[GGA-PBEsol] orthorhombic magnesium silicon nitride, (100) surface plane, 7.9 Å film: calculated Eg (direct) = 2.275 eV; vs experimental value: MgSiN2 (Pna21): smallest direct gap = 6.35 eV (film, optical transmittance)
[GGA-PBEsol] MnB2 (manganese diboride) (#191): cell parameter a = 2.987 Å, lattice constant c = 2.880 Å; vs experimental value: a = 3.007, c = 3.037 Å (diffraction)
[MACE-MPA-0+D3(BJ) (machine-learned potential)] theta-aluminium oxide, neutral O-site vacancy (site 3 of 3), 30-atom cell, O-rich: formation energy = 8.1 eV
[GGA-PBE] willemite-II trisilicon tetranitride, neutral N-site vacancy, 28-atom cell, Si-rich: formation energy = 3.4 eV
[PET-MAD-S 1.6 (machine-learned potential)] Pb2SSe (#166), (11-20) surface plane, 8.6 Å film: specific surface energy = 0.3 J/m^2
[GGA-PBEsol] Ta (tantalum metal) (#229): cell parameter a = 3.282 Å, calculated density = 17.00 g/cm^3, avg. NN distance rNN = 2.843 Å, minimum atomic pair distance r_min = 2.843 Å; vs experimental value: a = 3.296 Å (bcc, 293 K), density = 16600 kg/m³ (at STP)
[GGA-PBEsol] InS2Se2Ta (#14): density of states within about 0.4 eV of the Fermi energy = 0.343 states/eV per atom
[PET-OMat-S (machine-learned potential)] cristobalite-like germanium(IV) selenide (#122), (110) surface plane, 12.2 Å film: specific surface energy = 0.4 J/m^2
[HSE06@PBE] low cristobalite (silicon dioxide), (100) surface plane, 5.0 Å film: E_vac − E_VBM = 9.9 eV; vs experimental value: SiO2 (amorphous): ionisation energy = 9.4 eV
[PET-OMat-S (machine-learned potential)] NbO4Ti (#65), (100) surface plane, 13.2 Å film: specific surface energy = 0.5 J/m^2
[MACE-MPA-0 (machine-learned potential)] Cl12Cs4Pb3Sn (#229): bulk elastic modulus = 22 GPa
[GGA-PBE] AlMn2Sb (#4), (001) surface plane, 4.9 Å film: calculated band gap = 0.0 eV
[DFT-LDA] 1T-palladium ditelluride, (10-10) surface plane, 7.0 Å film: work function Φ = 5.1 eV
[PBE+D3(BJ)] InGa3TeS3 (P3m1) (remark: doubtful: the gap is so narrow that the bands may be inverted): harmonic mean of the directional hole effective masses = 0.242 m₀
[GGA-PBE] Cd2GeO6Sn (#146), neutral Cd-site vacancy (site 2 of 2), 40-atom cell, from the pure elements: formation energy = 4.8 eV
[GGA-PBE] Ge5Si3Sn2 (#8), In on the Sn site (site 2 of 2), 1 in 6: substitution energy = 0.2 eV
[GGA-PBEsol] N2ScTi (#166), neutral N-site vacancy, 28-atom cell: mean outward relaxation of the nearest neighbours around the defect = 0.086 Å, largest displacement of a host atom = 0.108 Å
[AM05] Ga3Mg (#194) (remark: doubtful): density of states within about 0.4 eV of the Fermi energy = 0.399 states/eV per atom
[rev-vdW-DF2] GeSiW (#107), (110) surface plane, 9.2 Å film: density of states within about 0.2 eV of the Fermi energy = 0.569 states/eV per atom
[PBE+D3(BJ)] MoTe4W (#12): cell parameter a = 28.06 Å, unit-cell parameter b = 3.498 Å, lattice constant c = 6.060 Å, calculated density = 9.036 g/cm^3, avg. NN distance rNN = 2.718 Å, β angle of the conventional unit cell = 102.5 °
[GGA-PBEsol] petříčekite (copper diselenide), (010) surface plane, 15.6 Å film (remark: doubtful: it includes the strain energy of another functional's geometry): specific surface energy = 0.3 J/m^2
[HSE] orthorhombic indium(II) sulfide: calculated Eg (direct) = 2.351 eV; vs experimental value: smallest direct gap = 2.58 eV (orthorhombic, single crystal, 10 K, optical absorption)
[MACE-MPA-0 (machine-learned potential)] erniggliite (As2S6SnTl2), neutral S-site vacancy, 33-atom cell, from the pure elements: formation energy = 1.0 eV
[DFT-LDA] Bi4SSeTe4 (#12), free-standing 2D crystal, 2 layers: conduction band minimum below the vacuum level = 4.6 eV